Formula  Space group  Method  Cell volume per atom [Å^3/atom]  measured
Mg<sub>7</sub>In intermetallic  Fm-3m  r2SCAN  22.5  -
Mg<sub>3</sub>Zn<sub>3</sub>S<sub>4</sub>Te<sub>2</sub>  P3m1  HISS  24.1  -
potassium aluminum oxide (KAlO<sub>2</sub>)  P-3m1  PET-MAD-S 1.6 (machine-learned potential)  11.3  KAlO2 (Pbca): volume 14.35 Å³/atom (diffraction)
barium gallium selenide (BaGa<sub>2</sub>Se<sub>4</sub>)  Cccm  PBEsol  28.1  -